{"formula": "In2Ga4ScAlSe12", "sg": "No. 1", "case": "-0.75% biaxial strain in the (010) plane", "xc": "GGA-PBEsol", "lattice constant a [Å]": 7.728, "lattice constant b [Å]": 8.547, "lattice constant c [Å]": 8.428, "density [g/cm³]": 5.414, "mean distance to the nearest neighbour [Å]": 2.496, "shortest distance from Ga to its first shell of neighbours [Å]": 2.419}
{"formula": "ordered Sn0.25Ge0.5Si0.25", "sg": "No. 8", "case": "+3% uniaxial strain along [100]", "xc": "HSE", "theoretical smallest direct gap [eV]": 0.207}
{"formula": "SnPbCd2Zn4Te8", "sg": "No. 6", "case": "-2.4% biaxial strain in the (010) plane", "xc": "r²SCAN", "energy relative to the unstrained cell [meV/atom]": 6.560, "mean in-plane stress, positive in tension [GPa]": -1.280}
{"formula": "Sc3In3AlN7", "sg": "No. 8", "case": "+2% biaxial strain in the (001) plane", "xc": "GGA-PBEsol", "volume [Å³/atom]": 11.7}
{"formula": "TiSnS2Se2", "sg": "No. 10", "case": "-2% biaxial strain in the (100) plane", "xc": "PBE+D3(BJ)", "lattice constant a [Å]": 5.944, "lattice constant b [Å]": 3.487, "lattice constant c [Å]": 6.268, "density [g/cm³]": 4.969, "mean distance to the nearest neighbour [Å]": 2.498, "shortest distance from Sn to its first shell of neighbours [Å]": 2.552}
{"formula": "BiVBr6", "case": "sheet, +2% uniaxial strain along a shortest lattice vector", "xc": "HSE", "theoretical band gap [eV]": 2.33}
{"formula": "Sr2RuSnO6", "sg": "No. 87", "xc": "RPBE", "remark": "doubtful: it includes the strain energy of another functional's geometry", "formation energy [eV/atom]": -1.73}
{"formula": "C14 Laves phase NbFe2", "sg": "P63/mmc", "case": "+2% biaxial strain in the (0001) plane", "xc": "GGA-PBE", "volume [Å³/atom]": 13.3}
{"formula": "ZrSSe", "case": "sheet, +0.5% biaxial strain in its plane", "xc": "HSE", "theoretical band gap [eV]": 1.41}
{"formula": "SnGe2SiO8", "sg": "No. 71", "xc": "rigid-ion Morse (force field)", "lowest optical phonon at the zone centre (negative if imaginary) [cm⁻¹]": -165.2}
{"formula": "ordered In0.5Ga0.5P", "sg": "No. 31", "case": "Pm order with 50% unlike pairs", "xc": "HSE", "theoretical band gap [eV]": 1.67, "measured": "In0.5Ga0.5P (phase not stated): band gap = 1.86 eV (lattice-matched to GaAs; varies with ordering)"}
{"formula": "B4SbP3", "sg": "No. 215", "xc": "GGA-PBEsol", "density [g/cm³]": 4.136, "mean distance to the nearest neighbour [Å]": 2.015, "lattice constant a [Å]": 4.696, "mean distance from the B site to its 4 nearest neighbours [Å]": 2.036}
{"formula": "MgGeSn2N4", "sg": "No. 5", "case": "+1.5% shear strain between [001] and [010]", "xc": "PBE+D3", "remark": "doubtful: the cell isn't fully relaxed", "mean electron effective mass [m_e]": 0.49}
{"formula": "wurtzite AlSb", "xc": "MACE-MPA-0+D3(BJ) (machine-learned potential)", "volume [Å³/atom]": 28.9, "measured": "AlSb (F-43m): volume = 28.86 Å³/atom (diffraction)"}
{"formula": "HfTaSe4", "sg": "No. 164", "case": "+1.2% shear strain between [11-20] and [0001]", "xc": "rev-vdW-DF2", "density of states within about 0.2 eV of the Fermi level [states/eV per atom]": 0.399, "energy relative to the unstrained cell [meV/atom]": 0.174, "shear stress [GPa]": 0.194}
{"formula": "B4N3P", "sg": "No. 44", "xc": "PBE+D3(BJ)", "lattice constant a [Å]": 2.671, "lattice constant b [Å]": 13.17, "lattice constant c [Å]": 4.726, "density [g/cm³]": 2.322, "mean distance to the nearest neighbour [Å]": 1.513}
{"formula": "Ti5Nb", "sg": "Pmm2", "xc": "GGA-PBEsol", "formation energy [eV/atom]": 0.02}
{"formula": "La2ScAlO6", "sg": "P21/c", "xc": "GGA-PBEsol", "bulk modulus [GPa]": 176}
{"formula": "Ti2AgCu", "sg": "No. 99", "case": "+0.75% biaxial strain in the (001) plane", "xc": "EAM (force field)", "remark": "doubtful: it relaxed to a cell whose proportions differ from the given one's by over 8%", "energy relative to the unstrained cell [meV/atom]": 0.157, "mean in-plane stress, positive in tension [GPa]": 0.210}
{"formula": "Bi3TeSe2", "sg": "No. 164", "case": "-1.5% biaxial strain in the (0001) plane", "xc": "PET-OMat-S+D3(BJ) (machine-learned potential)", "volume [Å³/atom]": 30.5}
{"formula": "GaSc2H9", "sg": "No. 164", "xc": "PET-OMat-S (machine-learned potential)", "lowest optical phonon at the zone centre (negative if imaginary) [cm⁻¹]": -469.9}
{"formula": "ordered Sr0.25Ca0.75Si2", "sg": "No. 21", "case": "-3.6% uniaxial strain along [010]", "xc": "PET-OMat-S (machine-learned potential)", "energy relative to the unstrained cell [meV/atom]": 14.28, "uniaxial stress, positive in tension [GPa]": -5.976}
{"formula": "WSe3", "sg": "No. 130", "xc": "GFN1-xTB (tight binding)", "remark": "doubtful: it relaxed to a cell whose proportions differ from the given one's by over 8%", "mean electron effective mass [m_e]": 0.72}
{"formula": "Ni", "sg": "Fm-3m", "xc": "GGA-PBEsol", "bulk modulus [GPa]": 228, "measured": "bulk modulus = 186 GPa"}